L12 YAl3 (Pm-3m); r²SCAN; average volume per atom: 19.1 A^3/atom
Cl5Sb (P6_3/mmc, No. 194); rev-vdW-DF2; average volume per atom: 31.2 A^3/atom [experimental value: volume 32.43 Å³/atom (diffraction)]
Cs2SrICl3 (Pnma); r2SCAN+rVV10; average volume per atom: 40.9 A^3/atom
EuN4P2 (I-4, No. 82); PBE; average volume per atom: 13.0 A^3/atom
K3LiPd2O6 (C2/m); PBE; average volume per atom: 12.9 A^3/atom
Cu3O4 (Imma, No. 74); r²SCAN; average volume per atom: 9.9 A^3/atom
CsK2MoF6 (F-43m); r2SCAN+U; average volume per atom: 19.0 A^3/atom
Sc3Sn2 (Pnma, No. 62); r²SCAN; average volume per atom: 24.9 A^3/atom
KSm2AuO5 (P4/mbm), no spin; PBE; average volume per atom: 15.1 A^3/atom
Zr6Fe17Ir6 (Fm-3m); r²SCAN; average volume per atom: 15.0 A^3/atom
delafossite CuFeO2 (R-3m, No. 166); r2SCAN+rVV10; average volume per atom: 11.2 A^3/atom [experimental value: volume 11.41 Å³/atom (diffraction)]
Li2MgO8P2Sr (P-3, No. 147); r²SCAN; average volume per atom: 10.6 A^3/atom
BaCu3AsS (P3m1); r²SCAN; average volume per atom: 23.7 A^3/atom
Ge3Y (Cmcm, No. 63); r²SCAN; average volume per atom: 20.7 A^3/atom
MnRh2S4 (Fd-3m, No. 227); r2SCAN+rVV10; average volume per atom: 17.7 A^3/atom
In2Na2S5Zn (C2/m, No. 12); r2SCAN+rVV10; average volume per atom: 19.6 A^3/atom